Computed values

1. MgCu₂SiS₄ in No. 31, Cu-site Ga (GaCu), 1 out of 8: r2SCANh calculated widest gap near the Fermi level 2.375 eV, calculated gap between filled and empty levels 2.375 eV [measured: undoped MgCu2SiS4 (orthorhombic, Pmn21): band gap 3.2 eV]
2. NaLa₂TlTe₄ (sodium lanthanum thallium telluride) in No. 10, neutral La self-interstitial (Laᵢ), 32-site supercell: HSE calculated widest gap near the Fermi level 1.174 eV, calculated gap between filled and empty levels 0.000 eV
3. Y₆MoO₁₂ (yttrium molybdenum oxide) in No. 148, Y-site La (LaY), doped with 5.56% lanthanum: HSE (remark: doubtful: the cell may not be fully relaxed) calculated widest gap near the Fermi level 3.736 eV, calculated gap between filled and empty levels 3.736 eV
4. GdAlO₃ (gadolinium aluminate) in No. 74, neutral O vacancy defect (VO) (5-fold site), 40-site supercell: HISS calculated widest gap near the Fermi level 3.811 eV, calculated gap between filled and empty levels 2.504 eV, net spin moment of the cell 56 μB, largest spin moment on one atom 6.972 μB [measured: undoped GdAlO3 (Pnma): optical gap 7.08 eV (host exciton energy)]
5. Cu2MnSiSe4 in I-42m, Sb substituting for Si, 1 in 4: r2SCANh (remark: doubtful: the moment doesn't fit the electron count, so bands are partly filled on this k-mesh) calculated widest gap near the Fermi level 0.388 eV, calculated gap between filled and empty levels 0.000 eV, net spin moment of the cell 19.5 μB, largest spin moment on one atom 4.444 μB
6. Ga₄BAs₅ in No. 160, neutral Ga on the B site (GaB), 70-site supercell: HSE calculated widest gap near the Fermi level 0.793 eV, calculated gap between filled and empty levels 0.793 eV
7. KICl2 in C2/c, neutral K interstitial, 32-atom cell: optB88-vdW calculated widest gap near the Fermi level 1.609 eV, calculated gap between filled and empty levels 0.000 eV
8. CuSiO₃ (copper metasilicate) in No. 51, Cu-site Ti (TiCu), 1 out of 6: HSE06+D3(BJ) (remark: not the ground state; doubtful) calculated widest gap near the Fermi level 1.629 eV [measured: undoped CuSiO3 (dehydrated dioptase, R-3): band gap 3.52 eV (powder, 300 K, UV-VIS reflectance)]